First-principles data

GGA-PBEsol run on β-BeO, +2.4% biaxial strain parallel to (001), zero out-of-plane strain finished: calculated energy band gap = 6.71 eV; vs experimental value: unstrained BeO (wurtzite, P63mc): band gap 10.6 eV